{"compound": "KSi", "space_group": "I4₁/acd, tetragonal", "expt.": "KSi (P-43n): volume = 31.40 Å³/atom (293 K, diffraction)", "method": "r²SCAN", "atomic volume [Å³/atom]": 30.1}